DFT results

Compound & Space group & System & measured & Theory & Remark & Result \\
\hline
tetragonal GaSb & I-4m2, tetragonal & - & GaSb (zincblende, F-43m): shear modulus = 35.4 GPa (isotropic polycrystal average), Young's modulus = 88 GPa (isotropic polycrystal average) & PET-MAD-S 1.6 (machine-learned potential) & - & Hill shear modulus 28.99 GPa; Young's modulus (Voigt–Reuss–Hill average) 74.69 GPa; energy relative to zinc blende 300.1 meV/atom \\
trigonal CsF$_{6}$SnTl & P3m1, trigonal & - & - & SevenNet-l3i5 (machine-learned potential) & - & Hill shear modulus 6.47 GPa; Young's modulus (Voigt–Reuss–Hill average) 16.21 GPa; elastic stiffness coefficient c$_{11}$ 28.10 GPa; elastic stiffness coefficient c$_{12}$ 12.82 GPa; elastic stiffness coefficient c$_{13}$ 6.01 GPa; elastic stiffness coefficient c$_{33}$ 9.72 GPa \\
TiTaMo2 & P4/mmm & - & - & PET-OMat-S (machine-learned potential) & - & Hill shear modulus 20.97 GPa; Young's modulus (Voigt–Reuss–Hill average) 60.66 GPa; elastic stiffness coefficient c$_{11}$ 268.9 GPa; elastic stiffness coefficient c$_{12}$ 148.2 GPa; elastic stiffness coefficient c$_{13}$ 147.8 GPa; elastic stiffness coefficient c$_{33}$ 264.4 GPa \\
wurtzite AlP & - & - & - & DFT-PBEsol & - & Hill shear modulus 44.32 GPa; Young's modulus (Voigt–Reuss–Hill average) 113.6 GPa; elastic stiffness coefficient c$_{11}$ 152.2 GPa; elastic stiffness coefficient c$_{12}$ 60.96 GPa; elastic stiffness coefficient c$_{13}$ 45.75 GPa \\
Ga2AsBi & P-4m2 & on the lattice of Ga2AsSb & - & PET-OMat-S (machine-learned potential) & - & Hill shear modulus 28.43 GPa; Young's modulus (Voigt–Reuss–Hill average) 73.46 GPa; elastic stiffness coefficient c$_{11}$ 102.8 GPa; elastic stiffness coefficient c$_{12}$ 30.64 GPa; elastic stiffness coefficient c$_{13}$ 45.35 GPa; elastic stiffness coefficient c$_{33}$ 81.47 GPa \\
rhombohedral Ag$_{4}$P$_{10}$Pb & R3m, rhombohedral & - & - & PET-MAD-S 1.6 (machine-learned potential) & - & Hill shear modulus 24.99 GPa; Young's modulus (Voigt–Reuss–Hill average) 65.64 GPa; elastic stiffness coefficient c$_{11}$ 90.92 GPa; elastic stiffness coefficient c$_{12}$ 33.68 GPa; elastic stiffness coefficient c$_{13}$ 39.39 GPa; elastic stiffness coefficient c$_{33}$ 130.0 GPa \\
SnGe & P63mc & - & - & DFT (r2SCAN) & - & Hill shear modulus 36.18 GPa; Young's modulus (Voigt–Reuss–Hill average) 88.96 GPa; elastic stiffness coefficient c$_{11}$ 108.1 GPa; elastic stiffness coefficient c$_{12}$ 33.44 GPa; elastic stiffness coefficient c$_{13}$ 21.16 GPa; elastic stiffness coefficient c$_{33}$ 125.9 GPa \\
monoclinic Al$_{3}$GaIn$_{2}$N$_{6}$ & Cm, monoclinic & - & - & PET-MAD-S 1.6 (machine-learned potential) & - & Hill shear modulus 97.39 GPa; Young's modulus (Voigt–Reuss–Hill average) 247.6 GPa; Voigt-Reuss-Hill Poisson ratio ν$_{VRH}$ 0.271; empirically estimated Vickers hardness 14.71 GPa; isotropic aggregate V$_{P}$ 7.654 km s⁻¹; v$_{t}$ (polycrystal) 4.287 km s⁻¹ \\
hexagonal ordered AlSe$_{0.5}$S$_{0.5}$ & P-6m2, hexagonal & - & - & PET-MAD-S 1.6+D3(BJ) (machine-learned potential) & - & Hill shear modulus 19.10 GPa; Young's modulus (Voigt–Reuss–Hill average) 48.11 GPa; elastic stiffness coefficient c$_{11}$ 110.8 GPa; elastic stiffness coefficient c$_{12}$ 32.48 GPa; elastic stiffness coefficient c$_{13}$ 10.07 GPa; elastic stiffness coefficient c$_{33}$ 32.74 GPa \\
trigonal Hg$_{6}$SSe$_{4}$Te & P3m1, trigonal & - & - & PET-OMat-S (machine-learned potential) & - & Hill shear modulus 14.03 GPa; Young's modulus (Voigt–Reuss–Hill average) 37.61 GPa; elastic stiffness coefficient c$_{11}$ 61.86 GPa; elastic stiffness coefficient c$_{12}$ 28.06 GPa; elastic stiffness coefficient c$_{13}$ 26.13 GPa; elastic stiffness coefficient c$_{33}$ 68.84 GPa \\
trigonal S$_{2}$SeTeZn$_{4}$ & P3m1, trigonal & - & - & DFT-PBE & - & Hill shear modulus 27.60 GPa; Young's modulus (Voigt–Reuss–Hill average) 71.26 GPa; elastic stiffness coefficient c$_{11}$ 95.47 GPa; elastic stiffness coefficient c$_{12}$ 40.91 GPa; elastic stiffness coefficient c$_{13}$ 31.42 GPa \\
In2Ga2SbBi3 & Pm & - & - & MACE-MPA-0 (machine-learned potential) & - & Hill shear modulus 11.07 GPa; Young's modulus (Voigt–Reuss–Hill average) 28.42 GPa; Voigt-Reuss-Hill Poisson ratio ν$_{VRH}$ 0.284; isotropic aggregate V$_{P}$ 2.168 km s⁻¹; v$_{t}$ (polycrystal) 1.192 km s⁻¹; Θ$_{D}$ (elastic) 127.6 K \\
tetragonal Pb$_{4}$Se$_{5}$Sn & I4/mmm, tetragonal & - & - & GFN1-xTB (tight binding) & - & Hill shear modulus 47.12 GPa; Young's modulus (Voigt–Reuss–Hill average) 122.0 GPa; elastic stiffness coefficient c$_{11}$ 166.3 GPa; elastic stiffness coefficient c$_{12}$ 132.0 GPa; elastic stiffness coefficient c$_{13}$ 1.46 GPa; elastic stiffness coefficient c$_{33}$ 285.5 GPa \\
hexagonal BiNa$_{6}$P & P-6m2, hexagonal & - & - & SevenNet-0 (machine-learned potential) & - & Hill shear modulus 6.57 GPa; Young's modulus (Voigt–Reuss–Hill average) 17.61 GPa; elastic stiffness coefficient c$_{11}$ 27.35 GPa; elastic stiffness coefficient c$_{12}$ 19.86 GPa; elastic stiffness coefficient c$_{13}$ 8.48 GPa; elastic stiffness coefficient c$_{33}$ 37.31 GPa \\
α-GeTe & - & - & shear modulus = 23.4 GPa (ultrasonic pulse-echo time of flight), Young's modulus = 50.9 GPa (resonant ultrasound spectroscopy at room temperature) & r2SCAN+rVV10 & - & Hill shear modulus 28.65 GPa; Young's modulus (Voigt–Reuss–Hill average) 68.34 GPa; elastic stiffness coefficient c$_{11}$ 100.8 GPa; elastic stiffness coefficient c$_{12}$ 19.09 GPa; elastic stiffness coefficient c$_{13}$ 20.50 GPa \\
FePtPdNi & Pmmm & - & - & SevenNet-0 (machine-learned potential) & - & Hill shear modulus 57.02 GPa; Young's modulus (Voigt–Reuss–Hill average) 151.4 GPa \\
tetragonal Al$_{6}$BaZr & P4/mmm, tetragonal & - & - & PET-OMat-S (machine-learned potential) & - & Hill shear modulus 39.16 GPa; Young's modulus (Voigt–Reuss–Hill average) 96.38 GPa; elastic stiffness coefficient c$_{11}$ 108.1 GPa; elastic stiffness coefficient c$_{12}$ 42.60 GPa; elastic stiffness coefficient c$_{13}$ 34.15 GPa; elastic stiffness coefficient c$_{33}$ 99.91 GPa \\
hexagonal C$_{2}$Cr$_{4}$GaIn & P-6m2, hexagonal & - & - & PET-OMat-S (machine-learned potential) & - & Hill shear modulus 90.97 GPa; Young's modulus (Voigt–Reuss–Hill average) 224.2 GPa; elastic stiffness coefficient c$_{11}$ 248.2 GPa; elastic stiffness coefficient c$_{12}$ 66.06 GPa; elastic stiffness coefficient c$_{13}$ 93.25 GPa; elastic stiffness coefficient c$_{33}$ 257.6 GPa \\
rhombohedral C$_{3}$Hf$_{2}$NTi$_{2}$ & R3m, rhombohedral & - & - & PET-MAD-S 1.6 (machine-learned potential) & - & Hill shear modulus 176.9 GPa; Young's modulus (Voigt–Reuss–Hill average) 422.0 GPa; elastic stiffness coefficient c$_{11}$ 465.4 GPa; elastic stiffness coefficient c$_{12}$ 114.8 GPa; elastic stiffness coefficient c$_{13}$ 116.5 GPa; elastic stiffness coefficient c$_{33}$ 434.9 GPa \\
tetragonal Ba$_{2}$FeO$_{6}$Ta & P4/mmm, tetragonal & - & - & MACE-MPA-0 (machine-learned potential) & not the ground state & Hill shear modulus 80.89 GPa; Young's modulus (Voigt–Reuss–Hill average) 203.8 GPa; elastic stiffness coefficient c$_{11}$ 271.9 GPa; elastic stiffness coefficient c$_{12}$ 95.58 GPa; elastic stiffness coefficient c$_{13}$ 92.94 GPa; elastic stiffness coefficient c$_{33}$ 186.1 GPa \\
cubic GeHfPt & F-43m, cubic & in the unit cell of TiPtGe & - & DFT-PBEsol & - & Hill shear modulus 77.82 GPa; Young's modulus (Voigt–Reuss–Hill average) 211.6 GPa; elastic stiffness coefficient c$_{11}$ 327.1 GPa; elastic stiffness coefficient c$_{12}$ 213.6 GPa; elastic stiffness coefficient c$_{44}$ 96.18 GPa \\
GaAlP2 & P3m1 & - & - & MACE-MPA-0+D3(BJ) (machine-learned potential) & - & Hill shear modulus 42.97 GPa; Young's modulus (Voigt–Reuss–Hill average) 111.7 GPa; elastic stiffness coefficient c$_{11}$ 154.1 GPa; elastic stiffness coefficient c$_{12}$ 71.95 GPa; elastic stiffness coefficient c$_{13}$ 48.80 GPa; elastic stiffness coefficient c$_{33}$ 192.8 GPa \\
rock-salt SnTe & Fm-3m & - & shear modulus = 20.8 GPa (isotropic average of measured elastic constants), Young's modulus = 51.2 GPa (ultrasonic pulse echo), C11 = 112.5 GPa (298 K), C12 = 2.1 GPa (cubic, 293 K), C44 = 9.7 GPa (single crystal) & RPBE & - & Hill shear modulus 25.69 GPa; Young's modulus (Voigt–Reuss–Hill average) 62.30 GPa; elastic stiffness coefficient c$_{11}$ 101.7 GPa; elastic stiffness coefficient c$_{12}$ 3.39 GPa; elastic stiffness coefficient c$_{44}$ 16.12 GPa \\
α-quartz O$_{2}$Si & P3$_{1}$21, trigonal & - & shear modulus = 45 GPa (quartz), Young's modulus = 76 GPa (quartz, single crystal, whisker, tensile along whisker axis), C11 = 86.8 GPa (α-quartz, single crystal, 293 K, ultrasonic), C12 = 6.99 GPa (quartz, single crystal, constant electric field), C13 = 11.9 GPa (quartz, single crystal, 293 K), C33 = 107.2 GPa (alpha quartz, single crystal) & rigid-ion Morse (force field) & - & Hill shear modulus 40.80 GPa; Young's modulus (Voigt–Reuss–Hill average) 90.16 GPa; elastic stiffness coefficient c$_{11}$ 86.70 GPa; elastic stiffness coefficient c$_{12}$ 8.78 GPa; elastic stiffness coefficient c$_{13}$ 11.76 GPa; elastic stiffness coefficient c$_{33}$ 106.3 GPa \\
monoclinic PbSi$_{7}$ & Pm, monoclinic & - & - & PET-OMat-S (machine-learned potential) & - & Hill shear modulus 45.27 GPa; Young's modulus (Voigt–Reuss–Hill average) 112.5 GPa; Voigt-Reuss-Hill Poisson ratio ν$_{VRH}$ 0.242; isotropic aggregate V$_{P}$ 5.977 km s⁻¹; v$_{t}$ (polycrystal) 3.487 km s⁻¹; Θ$_{D}$ (elastic) 407.8 K \\
InGaS3 & R3c & - & - & SevenNet-l3i5+D3(BJ) (machine-learned potential) & - & Hill shear modulus 12.90 GPa; Young's modulus (Voigt–Reuss–Hill average) 36.46 GPa; elastic stiffness coefficient c$_{11}$ 116.9 GPa; elastic stiffness coefficient c$_{12}$ 84.71 GPa; elastic stiffness coefficient c$_{13}$ 36.67 GPa; elastic stiffness coefficient c$_{33}$ 97.40 GPa \\
MgZn5Te6 & R3 & - & - & MACE-MPA-0 (machine-learned potential) & - & Hill shear modulus 18.82 GPa; Young's modulus (Voigt–Reuss–Hill average) 49.46 GPa; elastic stiffness coefficient c$_{11}$ 71.76 GPa; elastic stiffness coefficient c$_{12}$ 35.76 GPa; elastic stiffness coefficient c$_{13}$ 26.18 GPa; elastic stiffness coefficient c$_{33}$ 79.25 GPa \\
tetragonal Cu$_{3}$Mn$_{3}$Sn$_{2}$ & P4mm, tetragonal & - & - & PET-OMat-S (machine-learned potential) & - & Hill shear modulus 46.30 GPa; Young's modulus (Voigt–Reuss–Hill average) 120.3 GPa; elastic stiffness coefficient c$_{11}$ 140.4 GPa; elastic stiffness coefficient c$_{12}$ 76.77 GPa; elastic stiffness coefficient c$_{13}$ 79.78 GPa; elastic stiffness coefficient c$_{33}$ 148.4 GPa \\
rhombohedral SbScSe$_{2}$Te & R3m, rhombohedral & - & - & PET-MAD-S 1.6+D3(BJ) (machine-learned potential) & - & Hill shear modulus 25.93 GPa; Young's modulus (Voigt–Reuss–Hill average) 63.92 GPa; elastic stiffness coefficient c$_{11}$ 87.62 GPa; elastic stiffness coefficient c$_{12}$ 21.61 GPa; elastic stiffness coefficient c$_{13}$ 21.99 GPa; elastic stiffness coefficient c$_{33}$ 58.15 GPa \\
CsF & P63/mmc & - & CsF (Fm-3m): Poisson's ratio = 0.318 (Voigt-Reuss-Hill average of Haussühl's measured elastic constants); CsF (NaCl structure, Fm-3m): shear modulus = 9.61 GPa (polycrystal, 298 K, Voigt-Reuss-Hill average of single-crystal constants, from single-crystal elastic constants), Young's modulus = 25.41 GPa (polycrystal, 298 K, Voigt-Reuss-Hill average of single-crystal constants, from single-crystal elastic constants) & DFT (LDA) & - & Hill shear modulus 4.53 GPa; Young's modulus (Voigt–Reuss–Hill average) 12.83 GPa; E − E$_{rocksalt}$ 54.65 meV/atom; Voigt-Reuss-Hill Poisson ratio ν$_{VRH}$ 0.417 \\
tetragonal Li$_{2}$NbO$_{6}$Sb & P4/m, tetragonal & - & - & SevenNet-l3i5 (machine-learned potential) & - & Hill shear modulus 89.77 GPa; Young's modulus (Voigt–Reuss–Hill average) 221.5 GPa; elastic stiffness coefficient c$_{11}$ 220.8 GPa; elastic stiffness coefficient c$_{12}$ 112.9 GPa; elastic stiffness coefficient c$_{13}$ 47.11 GPa; elastic stiffness coefficient c$_{33}$ 407.8 GPa \\
orthorhombic Ca$_{4}$OPSb & Cmcm, orthorhombic & Amm2 ordering, 78% unlike pairs & - & MACE-MPA-0 (machine-learned potential) & - & Hill shear modulus 33.49 GPa; Young's modulus (Voigt–Reuss–Hill average) 81.94 GPa; ω$_{max}$(Γ) of the simulation cell 406.5 1/cm; ΔE vs. I4mm order 18.17 meV/atom \\